Simulation summary

With PBE, we obtain for R-niobium pentoxide [C2/m, No. 12] a min. internuclear distance of 1.758 Å.
Calculations on gamma-TiCu with PET-OMat-S (machine-learned potential) yield a formation energy per atom of -0.15 eV atom⁻¹. Experimentally, it has a formation enthalpy of -22.25 kJ/mol, or -0.1153 eV/atom (calorimetry).
With LDA, we obtain for the (001) facet of PbHfO3 (lead hafnate) [Pnma, No. 62] (5.8 Å thick film) an E_vac − E_VBM of 5.56 eV.
Calculations on GeSb2Se2Te2 [R3m, No. 160] with rev-vdW-DF2 yield a hole conductivity effective mass (directional harmonic mean) of 0.253 m0, an isotropic shear modulus μ (Hill approximation) of 21.87 GPa, an E_VRH of 54.55 GPa, an elastic stiffness c11 of 79.38 GPa and an elastic stiffness c12 of 22.99 GPa.
With LDA, we obtain for the (11-20) facet of CuPt-ordered In2SbAs (4.4 Å thick film) (remark: doubtful: it includes the strain energy of another functional's geometry) a surface formation energy of 0.47 J/m2.
Calculations on a neutral missing lithium atom (V_Li) in CsLiBr2 [P4/nmm, No. 129] (32-atom host supercell) with RPBE (remark: doubtful) yield a total spin magnetic moment of the cell of 0.268 μ_B and a maximum site-projected spin moment of 0.120 μ_B.
With PBE+D3(BJ), we obtain for a freestanding sheet of Mo2S3Se [C2/m, No. 12] (1L nanosheet) a cleavage energy of 0.53 J/m2.
Calculations on the (11-20) facet of TiSiC2 [P6_3mc, No. 186] (8.1 Å thick film) with HSE06 yield a theoretical direct gap E_g,dir of 1.400 eV.
With HSE06@PBE, we obtain for the (111) surface of diamond cubic Si [Fd-3m] (12.6 Å film, hydrogen-capped) a theoretical direct gap E_g,dir of 2.345 eV. In the lab, bulk Si (Fd-3m) shows a smallest direct gap of 3.4 eV (298 K, at Γ).
With PBE0@PBE, we obtain for ZnP2O6 [C2/c] a theoretical direct gap E_g,dir of 7.473 eV.
With PBE, we obtain for the (100) surface of CaMnSi [P4/nmm] (5.9 Å film) an average distance from each atom to its closest neighbor of 2.564 Å, a film thickness measured between the outermost atomic centers of 4.508 Å and a min. internuclear distance of 2.323 Å.
With B3LYP, we obtain for the (110) surface of Mg3Zn2O5 [I4/mmm] (8.5 Å film) an E_vac − E_VBM of 6.01 eV.
With r2SCAN, we obtain for a germanium-on-phosphorus substitution (Ge_P) in BaPS3 [P2_1/c, No. 14] (doped with 25% germanium) a maximum site-projected spin moment of 0.100 μ_B.
With PBE+D3, we obtain for the (110) facet of SnGe [F-43m, No. 216] (10.8 Å thick hydrogen-passivated film) an electron affinity χ of 3.91 eV.
Calculations on PAsO4 [Pnma, No. 62] with r2SCAN+D3(BJ) yield a lattice parameter a of 8.299 Å, a lattice constant b of 5.035 Å, a c-axis length of 7.115 Å, a ρ_calc of 3.796 g cm⁻³, an average distance from each atom to its closest neighbor of 1.576 Å and an average interlayer distance d of 4.149 Å. When PAsO4 (Pnma) is measured, a = 8.431, b = 5.023, c = 7.204 Å (diffraction, on the paper's own axes).
With r2SCAN+D4, we obtain for the (110) facet of B3 beryllium telluride (17.8 Å thick film) an electron affinity χ of 3.44 eV.
Calculations on the (110) facet of BN (boron nitride) [F-43m, No. 216] (14.0 Å thick film) with non-SCC DFTB+LJ (tight binding) yield a surface formation energy of 1.73 J/m2.
With PBEsol, we obtain for the (001) facet of rutile germanium dioxide [P4_2/mnm, No. 136] (5.8 Å thick film) (remark: doubtful) a surface formation energy of 1.34 J/m2.
Calculations on TaMn [Cmmm] with r2SCAN yield a net magnetization of 0.88 μ_B/atom.
Calculations on neutral hafnium on the niobium site (Hf_Nb) (site 1 of 3) in Hf2Ta3Nb3C8 [P1, No. 1] (32-atom host supercell) with r2SCAN yield a mean outward relaxation of the nearest neighbours around the defect of 0.021 Å and a greatest distance moved by any host atom of 0.025 Å.
Calculations on Ru3Ga [P6_3/mmc, No. 194] with PBE (remark: doubtful: it includes the strain energy of another functional's geometry) yield a formation energy per atom of 0.09 eV atom⁻¹.
With PBEsol, we obtain for a neutral missing sulfur atom (V_S) (site 1 of 2) in Mg2SnS3 [Immm, No. 71] (pure-element reservoirs, 30-atom supercell) a formation enthalpy of 2.92 eV.
With PBE, we obtain for the (100) facet of Zn3O2S [Imm2, No. 44] (3.5 Å thick film) an average distance from each atom to its closest neighbor of 1.957 Å, a film thickness measured between the outermost atomic centers of 3.278 Å and a min. internuclear distance of 1.894 Å.
Calculations on VFe2Co [P4/mmm, No. 123] with r2SCAN (remark: doubtful) yield a net magnetization of 1.33 μ_B/atom.
Calculations on a neutral oxygen self-interstitial (O_i) in cubic perovskite strontium hafnate (pure-element reservoirs, 40-atom supercell) with r2SCAN (remark: doubtful: it includes the strain energy of another functional's geometry) yield a formation enthalpy of 2.09 eV.
With LDA, we obtain for Sn3C5 [P-43m, No. 215] a formation energy per atom of 1.22 eV atom⁻¹.
With LDA, we obtain for the (100) facet of In3PAsSb [Imm2, No. 44] (4.3 Å thick film) an electron affinity χ of 3.97 eV.
Calculations on the (11-20) facet of Ca2N (dicalcium nitride) [R-3m, No. 166] (9.0 Å thick film) with r2SCAN yield a surface formation energy of 0.95 J/m2.
Calculations on the (100) facet of GeSc2Te4 [I-4m2, No. 119] (5.8 Å thick film) with PBEsol yield a surface formation energy of 0.26 J/m2.
Calculations on a freestanding sheet of In6Te3SeS2 with r2SCAN yield an average distance from each atom to its closest neighbor of 2.658 Å, a thickness excluding van der Waals radii of 5.792 Å, a lattice parameter a of 4.143 Å, a lattice constant b of 21.37 Å, an average nearest-neighbor distance around Se (CN = 3) of 2.671 Å and an average nearest-neighbor distance around S (CN = 3) of 2.559 Å.
With PBE, we obtain for a neutral Co vacancy (6-fold site) in Co3O4 [I41/amd] (28-atom cell) (remark: doubtful: the moment doesn't fit the electron count, so bands are partly filled on this k-mesh) a theoretical energy of the lowest unoccupied state relative to the highest occupied state of 0.000 eV.
With PBE, we obtain for the (11-20) facet of GeSiCSn [P3m1, No. 156] (7.4 Å thick film) a theoretical band gap of 0.31 eV.